Computed values

HfZr3CN3 (R3m), +0.5% uniaxial strain along [1-100] by PBEsol → density of states within about 0.2 eV of the Fermi level 0.305 states/eV per atom, energy relative to the unstrained cell 0.331 meV/atom, uniaxial stress, positive in tension 1.882 GPa
B2 HfRu (Pm-3m) by r²SCAN → density of states within about 0.2 eV of the Fermi level 0.181 states/eV per atom, mean Fermi velocity 7.899 10⁵ m/s, shear modulus (Hill average) 110.0 GPa, Young's modulus (Hill average) 281.3 GPa, elastic constant C11 416.9 GPa, elastic constant C12 110.0 GPa
MgMo4Al (#12), +2.4% equibiaxial strain in (001), other strain components zero by r²SCAN → density of states within about 0.2 eV of the Fermi level 0.678 states/eV per atom, energy relative to the unstrained cell 19.00 meV/atom, mean in-plane stress, positive in tension 7.863 GPa
MnFePtCo (P4mm), -1.5% uniaxial strain along [001] by PBEsol → density of states within about 0.2 eV of the Fermi level 0.759 states/eV per atom, largest spin moment on one atom 3.408 μB
CoPtAl2 (#123) by PBEsol → density of states within about 0.2 eV of the Fermi level 0.369 states/eV per atom, mean Fermi velocity 5.527 10⁵ m/s, spin polarisation near the Fermi level 8.63 %, shear modulus (Hill average) 68.40 GPa, Young's modulus (Hill average) 183.6 GPa, elastic constant C11 227.3 GPa
γ-ZrH, P = 6 GPa by r²SCAN → density of states within about 0.2 eV of the Fermi level 0.453 states/eV per atom, mean Fermi velocity 4.115 10⁵ m/s
ordered Sn0.5Ge0.5 (#119), P = 6 GPa by LDA → density of states within about 0.2 eV of the Fermi level 0.386 states/eV per atom, mean Fermi velocity 13.49 10⁵ m/s
NaGaSSe, two-dimensional structure by PBE → density of states within about 0.2 eV of the Fermi level 1.438 states/eV per atom
ordered HgS0.5Se0.5 (#166) by WC → density of states within about 0.2 eV of the Fermi level 0.475 states/eV per atom, mean Fermi velocity 5.398 10⁵ m/s
VAlO3 (#155) by PBE+U (remark: doubtful: the run may have ended in a false, metastable or unconverged electronic or spin state) → density of states within about 0.2 eV of the Fermi level 0.566 states/eV per atom, spin polarisation near the Fermi level 100 %, largest spin moment on one atom 1.964 μB
NaTl-type LiAl by PBEsol → density of states within about 0.2 eV of the Fermi level 0.176 states/eV per atom, mean Fermi velocity 5.779 10⁵ m/s
Fe (#225), +4.5% equibiaxial strain in (110), other strain components zero by PBE → density of states within about 0.2 eV of the Fermi level 1.814 states/eV per atom, mean Fermi velocity 2.536 10⁵ m/s, spin polarisation near the Fermi level 9.95 %, largest spin moment on one atom 2.133 μB [measured: unstrained Fe (fcc, Fm-3m): ordered moment = 0.7 μB (for Fe, metastable fcc phase)]
In2BSb3 (P-3m1), +2% biaxial strain in the (11-20) plane by MS2 → density of states within about 0.2 eV of the Fermi level 0.442 states/eV per atom
AuBiSe2 (#156), P = 4 GPa by PBE+D3(BJ) → density of states within about 0.2 eV of the Fermi level 0.343 states/eV per atom
GeGa2Te4 (#119) by LAK → density of states within about 0.2 eV of the Fermi level 0.437 states/eV per atom
LiTlSnSb2 (#115) by PBE → density of states within about 0.2 eV of the Fermi level 0.299 states/eV per atom
SrV2As2 (#164), at the lattice parameters of SrMn2As2 by PBEsol → density of states within about 0.2 eV of the Fermi level 0.631 states/eV per atom, largest spin moment on one atom 0.680 μB
NbMoC2 (#25), biaxial ε_∥ = +0.5%, (001) plane by PBEsol+SOC → density of states within about 0.2 eV of the Fermi level 0.641 states/eV per atom, mean Fermi velocity 3.553 10⁵ m/s
Ag2InSn (P-6m2), +1.5% uniaxial strain along [0001], other dimensions held by PBEsol → density of states within about 0.2 eV of the Fermi level 0.393 states/eV per atom
LaFe3Si2 (#191) by WC (remark: not the ground state) → density of states within about 0.2 eV of the Fermi level 1.138 states/eV per atom, spin polarisation near the Fermi level -61.05 %, largest spin moment on one atom 1.265 μB
AuAgCd2 (#225) by PBEsol → density of states within about 0.2 eV of the Fermi level 0.246 states/eV per atom, mean Fermi velocity 14.60 10⁵ m/s, shear modulus (Hill average) 18.17 GPa, Young's modulus (Hill average) 51.62 GPa, elastic constant C11 109.6 GPa, elastic constant C12 108.0 GPa
ordered Zr0.25Ti0.75Si0.75Ge0.25 (#6), biaxial ε_∥ = +2.4%, (001) plane by PBEsol → density of states within about 0.2 eV of the Fermi level 0.381 states/eV per atom, energy relative to the unstrained cell 14.15 meV/atom, mean in-plane stress, positive in tension 6.102 GPa
Pd6SiGe2 (#174) by PBE → density of states within about 0.2 eV of the Fermi level 0.245 states/eV per atom
zinc-blende NbN by PBE → density of states within about 0.2 eV of the Fermi level 0.706 states/eV per atom, mean Fermi velocity 3.620 10⁵ m/s, energy relative to the wurtzite structure 38.10 meV/atom
AgCu2Ge (Pm), on the lattice of AgCu2Sn by TPSS → density of states within about 0.2 eV of the Fermi level 0.303 states/eV per atom
bcc Cr by PBEsol (remark: doubtful) → density of states within about 0.2 eV of the Fermi level 0.690 states/eV per atom, mean Fermi velocity 5.441 10⁵ m/s
9R Li (R-3m) by BLYP → density of states within about 0.2 eV of the Fermi level 0.491 states/eV per atom, mean Fermi velocity 7.666 10⁵ m/s, Drude plasma energy (mean over directions) 6.566 eV, Drude plasma energy (in the basal plane) 6.552 eV, Drude plasma energy (along c) 6.595 eV, resistivity times mean free path, ρλ (mean over directions) 9.437 10⁻¹⁶ Ω m² [measured: Li (Im-3m): plasma energy = 6.4 eV (by fitting optical data), plasma energy = 6.4 eV (Drude fit to optical data)]
ordered Nb0.25Ta0.75P (#6), +2.4% axial strain in the [100] direction by PBE → density of states within about 0.2 eV of the Fermi level 0.442 states/eV per atom, energy relative to the unstrained cell 3.001 meV/atom, uniaxial stress, positive in tension 1.725 GPa
Ag3Cu3Sn2 (Pmm2), -1% biaxial strain in the (001) plane by LDA (remark: doubtful: the k-mesh, or the interpolation on it, may be too coarse) → density of states within about 0.2 eV of the Fermi level 0.264 states/eV per atom
rock-salt ZrN (#225) by PBEsol → density of states within about 0.2 eV of the Fermi level 0.329 states/eV per atom, mean Fermi velocity 10.30 10⁵ m/s, Drude plasma energy (mean over directions) 8.919 eV, resistivity times mean free path, ρλ (mean over directions) 6.584 10⁻¹⁶ Ω m² [measured: ZrN (Fm-3m): plasma energy = 8.07 eV (film, 295 K, Drude-Lorentz fit to published optical spectra)]
beta-TiPt by r²SCAN → density of states within about 0.2 eV of the Fermi level 1.357 states/eV per atom, mean Fermi velocity 3.971 10⁵ m/s
NbRuN2Br2 (P-6m2) by PBE → density of states within about 0.2 eV of the Fermi level 0.567 states/eV per atom, spin polarisation near the Fermi level -45.42 %, largest spin moment on one atom 2.635 μB